[DFT (r2SCAN)] SrSe2O5 in P-1, (001) surface: VBM depth below vacuum = 6.90 eV
[DFT (r2SCAN)] monoclinic Zn2Te3O8 in C2/c, (111) facet: VBM depth below vacuum = 6.53 eV
[r2SCAN+rVV10] tetragonal CuIn3Sb2Te2 in P-4m2, (001) facet: VBM depth below vacuum = 5.41 eV
[r2SCAN+rVV10] tetragonal AgIn4AlSe8 in P-42m, (001) facet: VBM depth below vacuum = 5.66 eV
[r2SCAN+U+rVV10] monoclinic NiWO4, (010) facet: VBM depth below vacuum = 6.93 eV
[DFT (r2SCAN)] rhombohedral ordered PbTe0.5S0.5 in R-3m, (10-14) facet: VBM depth below vacuum = 4.68 eV
[r2SCAN+D4] monoclinic ScSbS3 in P21/m, (001) facet: VBM depth below vacuum = 5.77 eV
[DFT (r2SCAN)] PdSe in P42/mbc, (100) surface: VBM depth below vacuum = 5.60 eV
[r2SCAN+rVV10] orthorhombic CdC2N4H8S2Br2 in Pnma, (100) facet: VBM depth below vacuum = 6.64 eV
[r2SCAN+rVV10] rhombohedral Rb6OBr4 in R-3c, (11-20) facet: VBM depth below vacuum = 3.35 eV
[DFT (r2SCAN)] rock salt CdSe, (100) facet: VBM depth below vacuum = 5.64 eV [lab value: CdSe (P63mc): ionisation energy 6.62 eV (photoemission)]
[DFT (r2SCAN)] tetragonal Pb8Zr4Ti3SnO24 in I4mm, (100) facet: VBM depth below vacuum = 5.54 eV
[DFT (r2SCAN)] CsNaTiO3 in Cmcm, (110) surface: VBM depth below vacuum = 3.78 eV
[DFT (r2SCAN)] tetragonal RbPrTe4 in P4/nbm, (001) facet (remark: 4f levels left out): VBM depth below vacuum = 1.59 eV
[DFT (r2SCAN)] trigonal Li2SrSiO4 in P3121, (10-10) facet: VBM depth below vacuum = 4.49 eV
[r2SCAN+D4] orthorhombic TiS5 in Cmcm, (010) facet: VBM depth below vacuum = 5.44 eV
[DFT (r2SCAN)] beta-CuSCN in R3m, (11-20) surface: VBM depth below vacuum = 5.05 eV [lab value: CuSCN (3-layer polytype, R3m): ionisation energy 5.72 eV (film, nanostructure, synchrotron photoemission)]
[DFT (r2SCAN)] Cu2MgSiSe2S2 in C2, (100) surface: VBM depth below vacuum = 5.05 eV
[r2SCAN+rVV10] tetragonal CuCdAlTe3 in I-42d, (110) facet: VBM depth below vacuum = 5.14 eV
[r2SCAN+rVV10] TlYTe2 in R-3m, (0001) surface: VBM depth below vacuum = 3.87 eV
[DFT (r2SCAN)] MgCrO4 in Cmcm, (011) surface, no spin: VBM depth below vacuum = 7.84 eV
[DFT (r2SCAN)] monoclinic CaGeO3 in C2/c, (10-1) facet: VBM depth below vacuum = 7.20 eV
[DFT (r2SCAN)] Mg2NiNb2O8 in C2/c, (100) surface: VBM depth below vacuum = 5.89 eV
[DFT (r2SCAN)] orthorhombic La2CoO4, (100) facet: VBM depth below vacuum = 3.93 eV